With PBE, we obtain for Mn2FeVO6 (manganese iron vanadium oxide) [P4/mmm] a magnetic moment of 1.2 μB per atom. With revPBE, we obtain for FeRuSe2Te2 [P2/m] (+1.5% (100) biaxial strain) (remark: doubtful) a volume of 21 Å³ per atom. With mBJ, we obtain for Tl2CO3 (thallium(I) carbonate) [C2/m] (+1.5% (010) biaxial strain) (remark: doubtful) an electron effective mass of 0.76 electron masses. Calculations on SrCaO2 (strontium calcium oxide) [P-6m2] with PBEsol yield a formation energy of -2.8 eV per atom. Calculations on GeN2OSi [P2_1] (under uniaxial strain of +2% in the [010] direction) with PBEsol yield a volume of 13 Å³ per atom. Calculations on In2SbAs [P-4m2] (+3% biaxial strain in the (001) plane) with PBE yield a lattice constant a of 4.675 Å, a lattice constant c of 6.198 Å, a density of 5.226 g/cm³, a mean distance to the nearest neighbour of 2.777 Å, a shortest distance from Sb to its first shell of neighbours of 2.863 Å and a longest distance from Sb to its first shell of neighbours of 2.863 Å. With SevenNet-l3i5 (machine-learned potential), we obtain for CaCd2S3 (calcium cadmium sulfide) [Cmmm] a formation energy of -0.8 eV per atom. Calculations on cubic STO [Pm-3m] (-0.75% (111) biaxial strain) with PBEsol yield a volume of 12 Å³ per atom. In experiments on unstrained SrTiO3 (Pm-3m), the volume is 11.85 Å³/atom (diffraction). With r2SCAN0, we obtain for Pb2ZrTiO6 [I4/m] a theoretical band gap of 4.5 eV. With r2SCAN+rVV10, we obtain for O6Pb3S [Cmcm] an electron effective mass of 0.78 electron masses. With r2SCAN, we obtain for GePd3Pt3Si2 [P-62m] (+3.6% (0001) biaxial strain) a strain normal to the (0001) plane of -5.819 %. With revPBE+D3, we obtain for Bi2S3Sb2Se3 [R3m] (under uniaxial strain of +0.5% in the [1-100] direction) an electron effective mass of 0.20 electron masses. With PBEsol, we obtain for HfZr2VO8 (hafnium zirconium vanadium oxide) [C222] a density of 5.660 g/cm³, a mean distance to the nearest neighbour of 1.987 Å, a lattice constant a of 5.541 Å, a lattice constant b of 10.30 Å, a lattice constant c of 5.548 Å and a mean distance from the V site to its 6 nearest neighbours of 1.948 Å. Calculations on Bi [P63/mmc] with LDA (remark: doubtful: it includes the strain energy of another functional's geometry) yield an energy relative to the R-3m structure of 95.67 meV/atom. Calculations on Fe3Ag3Ga2 intermetallic [Pmmm] with MACE-MPA-0 (machine-learned potential) yield a shear modulus (Hill average) of 38.57 GPa and a Young's modulus (Hill average) of 102.9 GPa. With PBEsol+D3(BJ), we obtain for Cd3ZnS4 (cadmium zinc sulfide) [Cmmm] (remark: doubtful: the gap is so narrow that the bands may be crossed or inverted) a theoretical smallest direct gap of 0.139 eV. Calculations on Mo3C2 [Pnma] (on the lattice of Cr3C2) with r2SCAN yield a density of states within about 0.4 eV of the Fermi level of 0.351 states/eV per atom. With PBE, we obtain for rocksalt strontium telluride a volume of 38 Å³ per atom. Calculations on BiFeO3 [R3c] (spins alternating (0001) planes) with r2SCAN yield a largest spin moment on one atom of 3.950 μB. When BiFeO3 (R3c) is measured, the ordered moment is 3.75 μB (for Fe). Calculations on NbTaSi2 (niobium tantalum silicide) [Cmmm] with PBEsol (remark: doubtful: it includes the strain energy of another functional's geometry) yield a formation energy of -0.3 eV per atom. Calculations on Ti8C5 [R-3m] (-1.5% biaxial strain in the (0001) plane) with PBEsol yield a density of states within about 0.4 eV of the Fermi level of 0.491 states/eV per atom, an energy relative to the unstrained cell of 7.650 meV/atom and a mean in-plane stress, positive in tension of -6.802 GPa. Calculations on SSe3Zn4 [Pm] with LDA yield a theoretical band gap of 1.2 eV. With PBE0, we obtain for MoS2Se2W [P-6m2] (under uniaxial strain of +1.5% in the [1-100] direction) a theoretical band gap of 2.0 eV. In the lab, MoS2Se2W (alloy, P63/mmc) shows an optical gap of 1.74 eV (nanostructure, UV-Vis absorbance). Calculations on PdNi2ZnSb4 [P2/m] with MACE-MPA-0 (machine-learned potential) yield a formation energy of -0.2 eV per atom. With PBEsol, we obtain for ZnPt intermetallic [Pm-3m] (remark: doubtful) a mean Fermi velocity of 5.509 10⁵ m/s. With PBEsol, we obtain for CoAgCu2Al6 intermetallic [P3m1] (under uniaxial strain of -1.6% in the [0001] direction) a mean transverse strain of 0.274 %. With MACE-MPA-0 (machine-learned potential), we obtain for SrV2As2 (strontium vanadium arsenide) [P-3m1] a shear modulus (Hill average) of 14.73 GPa, a Young's modulus (Hill average) of 40.93 GPa, an elastic constant C11 of 89.24 GPa, an elastic constant C12 of 42.93 GPa, an elastic constant C13 of 44.19 GPa and an elastic constant C33 of 120.8 GPa. Calculations on Ba3Ti2SnO9 [Pmm2] with rigid-ion Morse (force field) (remark: doubtful; without LO-TO splitting) yield a highest zone-center phonon of 706 cm⁻¹. With WC, we obtain for PtSi [P213] a volume of 15 Å³ per atom. Experimentally, PtSi (Pnma) has a volume of 14.95 Å³/atom (diffraction). With PBEsol, we obtain for alpha-cristobalite silicon dioxide a static dielectric constant of 4. Experiment gives it a static permittivity of 3.81 (cristobalite, ceramic, microwave frequency). Calculations on TiSiO4 [Cmmm] with r2SCAN yield a theoretical smallest direct gap of 1.486 eV. Calculations on Ge5Si [Imm2] (under uniaxial strain of -1% in the [100] direction) with PBEsol yield a volume of 22 Å³ per atom.